Simulation summary

| Crystal | Symmetry | Case | lab value | Method | Remark | Result |
|---|---|---|---|---|---|---|
| In2AlSb2As | Imm2 | (100) surface, 6.6 Å film | - | PBEsol | - | surface formation energy 0.53 J m⁻² |
| ordered Sn0.5Ge0.5Se | #11 | two-dimensional crystal, thickness of 3 layers | - | rev-vdW-DF2 | - | average nearest-neighbor distance ⟨dNN⟩ 2.642 Å; out-of-plane distance between the outermost atoms 14.16 Å; average layer-to-layer distance 5.671 Å |
| wurtzite InN | P63mc | neutral In vacancy, 36-atom cell, In-rich | - | MACE-MPA-0+D3(BJ) (machine-learned potential) | - | formation energy 4.81 eV |
| LiAg2Cd | Fm-3m | (110) surface, 7.0 Å film | - | r²SCAN+D3(BJ) | doubtful | density of states N(E) averaged over approximately EF ± 0.2 eV 0.363 states/eV per atom |
| α-anhydrous cadmium sulfate | #31 | (100) facet, 6.5-Å-thick slab | - | PBEsol | - | surface formation energy 0.38 J m⁻² |
| ordered RuGe0.5Si0.5 | #4 | - | RuGe0.5Si0.5 (alloy, P213): band gap = 0.2 eV (electrical transport) | HSE06 | doubtful: the step to a band edge, which was taken from another method's bands, may not hold here | computed band-gap energy 0.63 eV |
| Mo1 Se1 Te1 | #187 | - | - | HSE06@PBE | - | computed maximum gap around the Fermi energy 0.953 eV; computed E_LUMO − E_HOMO 0.953 eV |
| rhombohedral barium metatitanate | - | N on the O site (NO), 16.7% N-doped | - | PBE | - | net μ_spin per cell 1 Bohr magnetons; maximum spin magnetic moment on a single atom 0.282 Bohr magnetons |
| RhCo2 intermetallic | #164 | (10-10) facet, 4.5-Å-thick slab | - | PBE | - | surface formation energy 2.24 J m⁻² |
| karrooite (magnesium dititanate) | #63 | (001) facet, 5.1-Å-thick slab | - | rigid-ion Morse (force field) | - | surface formation energy 1.44 J m⁻² |
| Co4Al3Fe intermetallic | #229 | Pt on the Fe site (PtFe), 1 out of 4 | - | r2SCAN | - | density of states N(E) averaged over approximately EF ± 0.4 eV 0.407 states/eV per atom; spin polarisation of the electronic states near the Fermi level 28.41 %; net μ_spin per cell 18.24 Bohr magnetons; maximum spin magnetic moment on a single atom 2.865 Bohr magnetons |
| Cd1 Ga2 Ge1 O8 Zn2 | #8 | - | - | PBE+D3(BJ) | - | me* 0.16 m_0 |